- intermetallic Gd3NiSn2 (Pnma, orthorhombic): PBE+U E_form -0.65 eV/atom
- MoB2 (P63/mmc): PBE (remark: doubtful: it includes the strain energy of another functional's geometry) E_form -0.37 eV/atom [measured: MoB2 (hexagonal, P6/mmm): formation enthalpy -96.2 kJ/mol, or -0.332 eV/atom (298 K)]
- ordered WSi1.5Ge0.5 (Amm2, orthorhombic): AM05 E_form -0.37 eV/atom
- NaNbO2 (sodium niobium oxide) (P-3m1, trigonal): SevenNet-0 (machine-learned potential) E_form -1.68 eV/atom
- α-NaAlO2: revPBE (remark: doubtful: it includes the strain energy of another functional's geometry) E_form -2.41 eV/atom [measured: NaAlO2 (Pna21): formation enthalpy -1133 kJ/mol (298 K)]
- PtAgCu2 (R-3m): vdW-DF-C09 (remark: doubtful: it includes the strain energy of another functional's geometry) E_form 0.01 eV/atom
- La3Fe2NiZn (Amm2): PBE E_form -0.08 eV/atom
- Zn3SiS (P3m1, trigonal): r2SCAN E_form -0.13 eV/atom
- ScLuAl2O6 (I-42m): r2SCAN E_form -3.51 eV/atom
- PbHfO2 (lead hafnium oxide) (R3m, rhombohedral): PBEsol E_form -1.99 eV/atom
- hexagonal WC: PBE E_form -0.22 eV/atom [measured: formation enthalpy -9.1 kcal/mol (hexagonal)]
- SbBa3 (Fm-3m): r2SCAN E_form -0.38 eV/atom
- YAlO3 (yttrium aluminum oxide) (C2/m, monoclinic): WC (remark: doubtful: it includes the strain energy of another functional's geometry) E_form -3.20 eV/atom [measured: YAlO3 (perovskite, Pnma): formation enthalpy -1813.4 kJ/mol (298 K)]
- WMo3S6Se2 (Pmm2, orthorhombic): PET-MAD-S 1.6+D3(BJ) (machine-learned potential) E_form -0.97 eV/atom
- Pt8In2Te (platinum indium telluride) (P4/mmm, tetragonal): PBEsol E_form -0.30 eV/atom
- KBaI3 (Pnma): PET-OMat-S+D3(BJ) (machine-learned potential) E_form -1.93 eV/atom
- TlAl2CAs (P4mm): rev-vdW-DF2 E_form 0.12 eV/atom
- SnC (tin carbide) (I-4m2, tetragonal): PBEsol E_form 1.24 eV/atom
- SbWAs3 (R-3c, rhombohedral): PBEsol E_form 0.25 eV/atom
- Heusler Ni2MgIn: PBE E_form -0.15 eV/atom
- K2Sn2CS (P3m1, trigonal): PBEsol (remark: doubtful: it includes the strain energy of another functional's geometry) E_form 0.04 eV/atom
- GePb4C5 (R3m, rhombohedral): PET-OMAD-S (machine-learned potential) E_form 1.11 eV/atom
- Pt2Ni2SiGe3 (Pm, monoclinic): LAK (remark: doubtful: it includes the strain energy of another functional's geometry) E_form -0.33 eV/atom
- D023 HfAl3 (I4/mmm, tetragonal): optB86b-vdW E_form -0.41 eV/atom [measured: formation enthalpy -148 kJ/mol (give or take 0.021, at 300 K, by direct drop calorimetry)]